Formula & Symmetry & System & Method & Remark & Result & observed \\
\hline
hexagonal Ti$_4$AlN$_3$ & P6$_3$/mmc & +3% [0001] uniaxial strain & DFT (PBEsol) & - & average volume per atom 11.3 Å^3/atom & unstrained Ti4AlN3 (P63/mmc): volume = 11.33 Å³/atom (diffraction) \\
orthorhombic WRu$_3$O$_8$ & Cmmm & - & DFT (PBE) & - & average volume per atom 10.9 Å^3/atom & - \\
L12 ScGa$_3$ & Pm-3m & - & r2SCAN meta-GGA & - & average volume per atom 17.0 Å^3/atom & volume = 17.17 Å³/atom (diffraction) \\
cubic sodium oxide & Pn-3m & fixed Ag$_2$O cell & DFT-LDA & without LO-TO splitting & ω$_{max}$(Γ) 613 1/cm & - \\
trigonal ScAl$_3$O$_6$ & P-3m1 & -3% isotropic strain within the (0001) plane & DFT (PBEsol) & - & strain perpendicular to the (0001) plane 2.141 % & - \\
Al3AsSb2 & P3m1 & - & DFT (PBE) & - & E$_f$ -0.24 eV per atom & - \\
hexagonal CoCu & P-6m2 & - & DFT (PBEsol) & - & net magnetization 0.83 μB/atom & - \\
orthorhombic rubidium trisulfide & Cmc2$_1$ & +1% isotropic strain within the (100) plane & DFT-LDA & doubtful: the differences between the cells may be largely numerical noise or rounding & average electron effective mass 0.63 m0 & - \\
monoclinic YIn$_2$N$_3$ & C2/c & -4.5% (001) biaxial strain, out-of-plane dimension fixed & DFT (PBEsol) & doubtful & harmonic average of the effective mass of holes over crystal directions 0.656 m0 & - \\
rhombohedral InGa$_2$AlSe$_6$ & R3 & - & DFT (PBEsol) & - & E$_f$ -0.51 eV per atom & - \\
B20 manganese monosilicide & - & +1% isotropic strain within the (111) plane & DFT-LDA & - & net magnetization 0.51 μB/atom & unstrained MnSi (cubic B20, P213): saturation moment per atom = 0.2 μB (single crystal, SQUID magnetometry) \\
monoclinic TaNbVN$_3$ & Pm & +2.4% isotropic strain within the (100) plane & r2SCAN meta-GGA & - & distance from Nb to its farthest first-shell neighbor 2.256 Å; strain perpendicular to the (100) plane -1.182 % & - \\
cubic Ag$_3$Bi & Pm-3m & - & WC & - & wavenumber of the lowest-lying optical phonon at the Brillouin zone centre (negative if imaginary) 75.89 1/cm & - \\
orthorhombic CuBiTeSe & Pmc2$_1$ & +3% isotropic strain within the (100) plane & DFT (PBEsol) & - & strain energy 7.399 meV/atom; average in-plane normal stress (+ tensile, − compressive) 1.414 GPa & - \\
monoclinic CaTaPd$_4$P$_4$ & C2/m & - & DFT (PBE) & - & DOS near E$_F$ (about ±0.2 eV) 0.255 states/eV per atom & - \\
trigonal Hf$_2$ZrS$_5$Te & P3m1 & +2.4% isotropic strain within the (0001) plane & DFT-LDA & doubtful & DOS near E$_F$ (about ±0.2 eV) 0.129 states/eV per atom & - \\
monoclinic ordered PdSe$_{0.5}$S$_{1.5}$ & Pc & +1.6% (001) biaxial strain, out-of-plane dimension fixed & rev-vdW-DF2 & - & ⟨d$_{NN}$⟩ 2.244 Å; shortest S–X distance (X in the first shell) 2.107 Å; distance from S to its farthest first-shell neighbor 2.359 Å & - \\
Bi2Te3 & - & sheet, +2% biaxial strain in its plane & SevenNet-l3i5 (machine-learned potential) & without LO-TO splitting & ω$_{max}$(Γ) 135 1/cm & - \\
monoclinic TaNbV$_2$O$_{10}$ & Pm & - & PET-OMAD-S (machine-learned potential) & - & average volume per atom 12.9 Å^3/atom & - \\
dhcp magnesium & P6$_3$/mmc & - & DFT (PBEsol) & without LO-TO splitting & ω$_{max}$(Γ) 254 1/cm & Mg (hcp, P63/mmc): highest zone-centre phonon = 7.23 THz (290 K, Γ3+ mode, from force-constant fit to measured phonon data) \\
NbTaSi & Ima2 & - & DFT (PBE) & - & DOS near E$_F$ (about ±0.2 eV) 0.623 states/eV per atom & - \\
cubic BaZrO3 & Pm-3m & - & HSE06@PBE & - & calculated bandgap energy 4.97 eV & band gap = 5.3 eV (cubic perovskite) \\
GeSiN2 & R3m & - & PBE+D3(BJ) & - & average electron effective mass 0.49 m0 & - \\
trigonal ZrSSe & P3m1 & - & rSCAN & doubtful: it includes the strain energy of another functional's geometry & E$_f$ -1.69 eV per atom & - \\
hexagonal silicon pyrophosphate & P6$_3$/m & relaxed from P63/m & DFT (PBEsol) & - & lattice parameter along the a axis 4.739 Å; lattice constant c 12.05 Å; ρ 2.862 g cm⁻³; ⟨d$_{NN}$⟩ 1.550 Å; shortest Si nearest-neighbor distance 1.769 Å & SiP2O7 (AIII, monoclinic, P21/c): density = 3.046 g/cm³ (single crystal, X-ray density, X-ray diffraction) \\
hexagonal Mo$_3$VTe$_8$ & P-6m2 & +1.5% isotropic strain within the (0001) plane & rev-vdW-DF2 & - & largest local spin magnetic moment μ$_{spin}$ 0.845 Bohr magnetons; strain energy 4.614 meV/atom; average in-plane normal stress (+ tensile, − compressive) 1.952 GPa & - \\
GeSb$_2$SeTe$_3$ & - & nanosheet, biaxial in-plane strain ε = -1.2% & HSE06 hybrid DFT & doubtful & E$_{vac}$ − E$_{CBM}$ 4.41 eV & - \\
Lu2Sc2InGa2N7 & Imm2 & - & DFT (PBE) & - & average electron effective mass 0.34 m0 & - \\
VWS₄ & P-6m2 & under uniaxial strain of -0.5% in the [1-100] direction & PBE+D3(BJ) & - & DOS near E$_F$ (about ±0.2 eV) 0.310 states/eV per atom; spin polarization near the Fermi level -35.52 %; largest local spin magnetic moment μ$_{spin}$ 0.684 Bohr magnetons; strain energy 0.313 meV/atom; uniaxial stress σ (positive in tension) -1.046 GPa & - \\
trigonal potassium diiodoargentate & P-3m1 & - & r2SCAN meta-GGA & - & average electron effective mass 0.27 m0 & - \\
rhombohedral NaBiPI & R3m & - & DFT (PBEsol) & - & ρ 5.644 g cm⁻³; ⟨d$_{NN}$⟩ 2.916 Å; lattice parameter along the a axis 4.128 Å; lattice constant c 23.32 Å; average distance from the Na site to its 6 nearest neighbors 3.080 Å & - \\
monoclinic ordered W$_{0.6}$Mo$_{0.4}$N & Cm & +1% isotropic strain within the (100) plane & r2SCAN meta-GGA & - & average volume per atom 10.3 Å^3/atom & - \\